DFT results

At the PET-MAD-S 1.6 (machine-learned potential) level, Pt2B in Pnnm shows a volume of 13 Å³ per atom. In experiments on unstrained SiC (R3m), the volume is 10.33 Å³/atom (diffraction). According to GFN1-xTB (tight binding), carborundum in No. 136 (-1.6% biaxial strain parallel to (001)) has a volume of 12 Å³ per atom. At the DFT-r2SCAN level, Hf₄AgC₂S in No. 187 shows a volume of 16 Å³ per atom. According to HSE12, Hf₃Ga₅ intermetallic in No. 47 has a volume of 18 Å³ per atom. At the DFT-r2SCAN level, the barium lanthanum zinc silicide BaLaZn₂Si₂ in No. 12 shows a volume of 25 Å³ per atom. At the vdW-DF3-opt1 level, Pd₅Ag intermetallic in No. 123 shows a volume of 15 Å³ per atom. According to BEEF-vdW, the cesium sodium magnesium phosphide CsNaMg₂P₂ in No. 99 has a volume of 28 Å³ per atom. At the DFT-HSE06 level, the hafnium tin oxide HfSnO₄ in No. 65 (under an applied pressure of 5 GPa) shows a volume of 12 Å³ per atom. At the r2SCAN-L level, Sc4InGaC2 in P-6m2 shows a volume of 18 Å³ per atom. According to DFT-r2SCAN, the barium strontium zinc phosphide BaSrZnP₂ in No. 36 has a volume of 27 Å³ per atom. According to MS1, the tantalum ruthenium boride TaRu₃B in No. 221 has a volume of 13 Å³ per atom. At the optB86b-vdW level, the magnesium palladium telluride MgPd₅Te in No. 123 shows a volume of 17 Å³ per atom. Experiment gives unstrained Ta3Sn (Pm-3n) a volume of 18.36 Å³/atom (diffraction). At the optB88-vdW level, Ta3Sn in Pm-3n (-1.2% biaxial strain in the (001) plane) shows a volume of 19 Å³ per atom. According to DFT-r2SCAN, In2Al3P5 in R3m has a volume of 23 Å³ per atom. According to GFN1-xTB (tight binding), InGa4P3As2 in I-4m2 has a volume of 24 Å³ per atom. At the optB86b-vdW level, Be₄SO₃ in No. 38 (+1% biaxial strain parallel to (001)) shows a volume of 9 Å³ per atom.